DFT results

Within rev-vdW-DF2, Hf3Br2Cl4 in No. 156 is found to have a volume of 22 Å³ per atom.

Pt7LuCa2P3 in No. 119 was studied in SG4, where its volume equals 17 Å³ per atom.

Within PBEsol, Ti2In2O7 in No. 12 (ε_biax = -1% in the (001) plane) is found to have a volume of 14 Å³ per atom.

Pd3Au in No. 65 was studied in MACE-MPA-0 (machine-learned potential), where its volume equals 16 Å³ per atom.

AlFe2Sc2 in No. 71 was studied in PET-OMat-S (machine-learned potential), where its volume equals 16 Å³ per atom.

Within PBEsol, MgCN2 in No. 166 is found to have a volume of 11 Å³ per atom.

Mo15Ti in No. 221 was studied in r2SCAN+SOC, where its volume equals 16 Å³ per atom.

In4Al2Ba3 in No. 12 (P = 3 GPa) was studied in r2SCAN, where its volume equals 30 Å³ per atom.

spinel TiS2 (ε_biax = -1% in the (110) plane) was studied in r2SCAN-L, where its volume equals 19 Å³ per atom. Experiment gives unstrained TiS2 (C2/m) a volume of 39.12 Å³/atom (diffraction).

Within LDA, FeYB in No. 129 (ε_biax = +3% in the (001) plane) is found to have a volume of 15 Å³ per atom.

Within PET-OMat-S (machine-learned potential), Mo3Ti4 in No. 139 is found to have a volume of 16 Å³ per atom.

CrMnB8 in No. 10 was studied in SCAN+rVV10, where its volume equals 7 Å³ per atom.

Within PET-OMat-S+D3(BJ) (machine-learned potential), In4Te3 in No. 58 is found to have a volume of 32 Å³ per atom. When In4Te3 (Pnnm) is measured, the volume is 31.62 Å³/atom (diffraction).

MgSr3O in No. 221 was studied in PBEsol, where its volume equals 29 Å³ per atom.

Within rVV10, C8H8O2Te2 in P-1 (at 3 GPa) is found to have a volume of 10 Å³ per atom.

Mo2CAs in Pmm2 was studied in OFR2, where its volume equals 13 Å³ per atom.

Within rVV10, NbMoS4 in No. 51 is found to have a volume of 19 Å³ per atom.

ZrMo3S7Te in P3m1 was studied in rev-vdW-DF2, where its volume equals 20 Å³ per atom.

Within PET-OMat-S (machine-learned potential), FeMnTi2 in No. 123 (ordered, space group P4/mmm, 67% unlike pairs) is found to have a volume of 13 Å³ per atom.

KRbBrI in No. 123 (ε_biax = -0.8% in the (110) plane) was studied in PET-OMat-S+D3(BJ) (machine-learned potential), where its volume equals 42 Å³ per atom.

Within HSE06, MgSrBaS2I2 in No. 65 is found to have a volume of 31 Å³ per atom.

AlRbSe2O8 in No. 164 (P = 12 GPa) was studied in SevenNet-l3i5 (machine-learned potential), where its volume equals 13 Å³ per atom.

ordered GaP0.6As0.4 in No. 5 was studied in r2SCAN, where its volume equals 21 Å³ per atom.

Within LAK, SrLi4As2 in No. 166 is found to have a volume of 20 Å³ per atom.

PdSiTe in No. 29 (ε_biax = +3% in the (100) plane) was studied in SevenNet-l3i5 (machine-learned potential), where its volume equals 21 Å³ per atom.

Within PBEsol, In3Y3Se2S4 in No. 1 is found to have a volume of 26 Å³ per atom.

Within MACE-MPA-0 (machine-learned potential), Pd2Co3Ni2 in R3m is found to have a volume of 12 Å³ per atom.

Ga2Cu3CdAg2S8 in No. 1 (P = 8 GPa) was studied in PBEsol, where its volume equals 18 Å³ per atom.

In2B2PSb3 in P-4m2 was studied in PET-OMat-S (machine-learned potential), where its volume equals 24 Å³ per atom.

Hg2PoTe in P4/mmm (+3% uniaxial strain along [110]) was studied in PET-MAD-S 1.6 (machine-learned potential), where its volume equals 30 Å³ per atom.

Within PBEsol, In4GaP4Sb in R3m is found to have a volume of 26 Å³ per atom.

Ga2MoNaF6 in No. 225 was studied in MS1, where its volume equals 16 Å³ per atom.